Simulation summary

crystal; space group; system; method; remark; result; expt.
ordered Ga0.5Al0.5P; P3m1; -; DFT-r2SCAN; -; average volume per atom 20.6 Å³ per atom; -
V2ReRu; Fm-3m; -; vdW-DF-C09; without LO-TO splitting; top zone-centre optical mode 258 1/cm; -
SnHg2S3; Immm; -; PET-MAD-S 1.6 (machine-learned potential); without LO-TO splitting; top zone-centre optical mode 227 1/cm; -
ordered Mg0.375Hg0.375Zn0.25Se; Cmm2; fixed Cd3Hg3Zn2Se8 cell; DFT-HSE06; -; computed energy gap 1.49 eV; -
Hg2MnNiF10; P21/c; -; DFT-r2SCAN; -; largest on-site spin moment 2.880 μ_B; -
TiTaVSi6; P2; -; DFT-PBEsol; -; density of states N(E) averaged over approximately EF ± 0.2 eV 0.290 states/eV per atom; -
NbZrV2Si4; Pmm2; at 4 GPa; DFT-PBEsol; -; average volume per atom 14.5 Å³ per atom; -
Ag2Cd; I4/mmm; -; PBE+D4; -; average volume per atom 18.0 Å³ per atom; -
WNbP2Cl2; P-6m2; on the lattice of WCrP2Cl2; rev-vdW-DF2; -; computed energy gap 0.00 eV; -
Ti3Hg; Pm-3m; -; DFT-r2SCAN; -; bulk modulus B 125 GPa; -
zinc-blende GaAs; -; +0.75% equibiaxial strain in (001); GFN1-xTB (tight binding); -; "strain energy 0.681 meV/atom; direction-averaged in-plane stress σip (positive for tension) 0.600 GPa"; -
SrTiO3; Amm2; +1% equibiaxial strain in (010); DFT-PBE; -; average volume per atom 12.5 Å³ per atom; unstrained SrTiO3 (Pm-3m): volume 11.91 Å³/atom (diffraction)
GaSb-I; -; under uniaxial strain of +3% in the [110] direction, other dimensions fixed; DFT-PBE; -; lowest ω_opt(Γ) (< 0 if imaginary) 198.7 1/cm; -
AlBN2; R3m; -; DFT-PBEsol; doubtful; direction-averaged hole mass mh (harmonic mean) 0.700 m_0; -
2H-CuAlO2; -; -; MS2; doubtful: it includes the strain energy of another functional's geometry; heat of formation -2.07 eV/atom; -
NaSbBr2Cl2; Pm; +3% equibiaxial strain in (100); PBE+D3(BJ); -; "length of lattice vector a 6.426 Å; b lattice parameter 4.182 Å; c 7.372 Å; D_calc 3.414 g/cm^3; average distance from each atom to its closest neighbor 2.741 Å; minimum distance from Cl to its nearest neighbors 2.645 Å"; -